DFT results

Calculations on Mg3AlGaO6 (R3m) with DFT-PBEsol yield a ΔHf of -2.51 eV/atom.

With DFT-HSE06, we obtain for Y6Cu2AlIn3 (I4mm) a ΔHf of -0.48 eV/atom.

Calculations on TaNb2W2Mo (Amm2) with PET-OMAD-S (machine-learned potential) yield a ΔHf of -0.06 eV/atom.

With DFT-PBEsol, we obtain for zircon-type LuPO4 (I41/amd) a ΔHf of -3.10 eV/atom. In the lab, it shows a formation enthalpy of -1956 kJ/mol (powder, 298.15 K, oxide-melt solution calorimetry).